Simulation summary

At the DFT-r2SCAN level, Pb2Hg2SeTe3 (R-3m) shows a volume of 30.1 Å³ per atom.
At the DFT (LDA) level, CdZn3Se3Te (Pmm2) shows a calculated smallest direct gap of 0.729 eV.
At the DFT-HSE06 level, AuLiCu2 (P4/mmm) shows an elastic constant C13 of 84.54 GPa, an elastic constant C33 of 137.8 GPa, an elastic constant C44 of 51.43 GPa, a Poisson's ratio (Hill average) of 0.330, a longitudinal speed of sound in a polycrystal of 3.740 km/s and a transverse speed of sound in a polycrystal of 1.883 km/s.
According to PET-OMat-S (machine-learned potential), Cd5SSe3Te (Imm2) has a lowest optical phonon at the zone centre (negative if imaginary) of 30.16 cm⁻¹, a mean lattice thermal conductivity at 300 K of 4.279 W/(m K) and a mean lattice thermal conductivity at 300 K with a single isotope of each element of 4.328 W/(m K).
At the DFT-r2SCAN level, wurtzite ZnTe shows a lowest optical phonon at the zone centre (negative if imaginary) of 42.68 cm⁻¹, a mean lattice thermal conductivity at 300 K of 16.83 W/(m K), a lattice thermal conductivity across the c axis at 300 K of 16.67 W/(m K), a lattice thermal conductivity along the c axis at 300 K of 17.16 W/(m K) and a mean lattice thermal conductivity at 300 K with a single isotope of each element of 17.45 W/(m K). As measured, ZnTe (F-43m) has a thermal conductivity of 0.18 W/(cm K) (300 K, lattice part). As measured, ZnTe (cubic, F-43m) has a thermal conductivity of 0.18 W/(cm K) (300 K).
At the DFT-r2SCAN level, CdSiF6 (R-3) shows a volume of 12.3 Å³ per atom.
According to vdW-DF-cx, TaTiN2 (P31m) has a volume of 10.9 Å³ per atom.
According to DFT-PBEsol, Nb3Au (Pm-3n) ((111)-plane biaxial strain: +3%) has a volume of 17.7 Å³ per atom. In the lab, unstrained Nb3Au (Pm-3n) shows a volume of 17.66 Å³/atom (diffraction).
At the rVV10 level, ZrNb2ReS8 (P3m1) ((0001)-plane biaxial strain: -1.6%) (remark: doubtful: the cells may be in different spin or electronic states, so their differences needn't come from the stated change) shows a net magnetic moment of 0.02 μB per atom.
According to DFT (LDA), CdPbF6 (R-3) ((0001)-plane biaxial strain: +3%) has an energy relative to the unstrained cell of 2.551 meV/atom and a mean in-plane stress, positive in tension of 0.874 GPa.
At the DFT-HSE06 level, Ti2NbB2 (P4/mbm) shows a formation energy of -0.62 eV per atom.
At the vdW-DF3-opt2 level, WMoS4 (P-6m2) shows a volume of 17.8 Å³ per atom.